With rev-vdW-DF2, we obtain for AlGa₃TeSe₃ [P3m1, No. 156] ((0001) in-plane biaxial strain of +1%) a theoretical smallest direct gap of 0.214 eV.
Calculations on Sn₃Mg₄ [Immm, No. 71] (at p = 1 GPa) with DFT-PBEsol yield a DOS within ~0.2 eV of EF of 0.398 states/eV per atom.
With sX-LDA, we obtain for W₃S₂Se₄ [P3m1, No. 156] (+1.5% uniaxial deformation along [11-20]) a theoretical electronic band gap of 0.90 eV.
With r2SCAN+D3(BJ), we obtain for 1T-Lu₂CCl₂ a hole effective mass (harmonic mean over directions) of 1.016 m_0, a VRH shear modulus G of 25.01 GPa, a modulus of elasticity (Hill average) of 63.63 GPa, an elastic modulus C11 of 157.8 GPa and an elastic modulus C12 of 34.02 GPa.
With DFT-PBEsol, we obtain for Cd₆Sn₂Se₆TeS [Imm2, No. 44] a ΔEf of -0.44 eV per atom.
Calculations on Cu₂Ag₂Co [I4/mmm, No. 139] ((001) in-plane biaxial strain of +1%) with DFT-HSE06 yield a DOS within ~0.2 eV of EF of 0.235 states/eV per atom, a spin polarisation near the Fermi level of -7.65 % and a max. atomic spin moment ms of 1.875 Bohr magnetons.
With DFT-r2SCAN, we obtain for Cd₄Mg₃Se₇ [R3m, No. 160] a Debye characteristic temperature from elastic data of 207.3 K.
Calculations on PbGaCa [P6₃/mmc, No. 194] with AM05 (remark: doubtful: it includes the strain energy of another functional's geometry) yield a ΔEf of -0.43 eV per atom.
With DFT-r2SCAN, we obtain for TaPd2Au [I4/mmm] (remark: without LO-TO splitting) a highest optical phonon frequency at Γ of 195 cm⁻¹.
With PET-OMAD-S+D3(BJ) (machine-learned potential), we obtain for GaAs3Sb4Se4Te8 [Pm] a VRH shear modulus G of 22.86 GPa, a modulus of elasticity (Hill average) of 60.26 GPa and an isotropic Poisson ratio (VRH) of 0.318.
With DFT-PBEsol, we obtain for Ag2LiSbTe4 [I-42m] a ΔEf of -0.13 eV per atom.
Calculations on CaZrSO6 [P312] with DFT-HSE06 (remark: doubtful) yield a hole effective mass (harmonic mean over directions) of 3.585 m_0.
Calculations on PbCu₃ [Pmmn, No. 59] with DFT-r2SCAN yield an a-axis lattice constant of 4.210 Å, a cell parameter along the b axis of 5.490 Å, a cell length c of 5.379 Å, a ρ_calc of 10.63 g/cc, a mean nearest-neighbour (NN) spacing of 2.571 Å and a minimum distance from Pb to any other atom of 2.834 Å.
Calculations on Al2Ge2Te7 [C2/m] with PET-OMat-S (machine-learned potential) yield a V/N of 32.3 Å^3/atom.
With PET-MAD-S 1.6 (machine-learned potential), we obtain for K₂RbCs₃Sb₂ [P3m1, No. 156] a lowest zone-centre optic mode frequency (negative when imaginary) of 32.65 cm⁻¹.
Calculations on β-MoGe2 [I4/mmm] with SG4 yield a DOS within ~0.2 eV of EF of 0.230 states/eV per atom and a ⟨vF⟩ of 4.034 10⁵ m/s.
Calculations on GaCd₂CuS₄ [Pmn2₁, No. 31] with evGW@r2SCAN yield an energy at which optical absorption first reaches 10 per micrometre of 3.145 eV, a reflectivity at 589 nm of 21.29 %, a refractive index at a wavelength of 589 nm of 2.690, a refractive index at a wavelength of 193 nm of 2.557 and a k (193 nm) of 1.631.
Calculations on Al₆In₂Sb₅As₃ [P3m1, No. 156] ((0001) in-plane biaxial strain of -1.5%) with DFT-r2SCAN yield an a-axis lattice constant of 4.232 Å, a cell length c of 28.55 Å, a ρ_calc of 4.593 g/cc, a mean nearest-neighbour (NN) spacing of 2.579 Å, a minimum distance from As to its nearest neighbors of 2.457 Å and a longest center-to-vertex distance in the As coordination polyhedron of 2.657 Å.
With SevenNet-0 (machine-learned potential), we obtain for ilmenite lithium metaniobate ([1-100]–[0001] shear strain: +5.4%) a strain energy per atom of 1.854 meV per atom and a σ_shear of 0.905 GPa.
With optB86b-vdW, we obtain for GaSiGe₂C₃N [Pm, No. 6] a theoretical smallest direct gap of 2.931 eV.
With MS-B86bl, we obtain for Ni₂YbAs₂ [I4/mmm, No. 139] a DOS within ~0.2 eV of EF of 0.457 states/eV per atom.
Calculations on scandium(III) oxide [R-3c, No. 167] with HSEsol yield a theoretical electronic band gap of 5.99 eV. When Sc2O3 (Ia-3) is measured, the optical gap is 5.65 eV (polycrystal, Tauc analysis of the UV absorption edge).
Calculations on InMn₂Ti [P4/mmm, No. 123] (in the unit cell of TiMn₂Al) with TM (remark: doubtful) yield a theoretical electronic band gap of 0.00 eV.
With DFT-PBEsol, we obtain for Fe₉Hf₂Sc [R-3m, No. 166] (-1.5% uniaxial deformation along [0001]) a mean transverse strain ε_trans of 0.429 %.
Calculations on Fe3Ni [P2/m] with DFT-PBEsol yield a net spin moment of 2.04 Bohr magnetons per atom.
With DFT-r2SCAN, we obtain for vacancy-ordered double perovskite Rb2PtCl6 [Fm-3m] a lowest zone-centre optic mode frequency (negative when imaginary) of 50.49 cm⁻¹, an average electronic part of the relative permittivity of 3.107, an orientationally averaged refractive index in the long-wavelength limit of 1.762 and a Δn (ne − no) of 0.000. Experiment gives it a refractive index of 1.817 (powder, at 589 nm, grain immersion in white light).
Calculations on InAu2Sb [P4/mmm] (+0.5% uniaxial strain along [100]) with DFT-PBEsol yield a DOS within ~0.2 eV of EF of 0.395 states/eV per atom and a ⟨vF⟩ of 10.63 10⁵ m/s.
Calculations on CrBrI₂ [Amm2, No. 38] with PBEsol+DMFT (remark: not the ground state) yield a largest local d moment surviving at long times in the paramagnet of 3.263 Bohr magnetons and a largest instantaneous d-shell magnetic moment of 3.451 Bohr magnetons.
With PET-OMat-S (machine-learned potential), we obtain for Cu2AuGaSe4 [I-42m] (+2% biaxial strain in the (100) plane) a strain energy per atom of 2.233 meV per atom and an avg. in-plane stress (+ = tension) of 0.769 GPa.
With DFT-HSE06, we obtain for CuZr₆Te₂ [P-62m, No. 189] a V/N of 21.3 Å^3/atom.
Calculations on BiGaTe [Pnma, No. 62] with TASK yield a theoretical smallest direct gap of 0.986 eV.
With DFT-PBEsol, we obtain for Ni₂Pd₃Co₄ [C2/m, No. 12] a theoretical electronic band gap of 0.00 eV.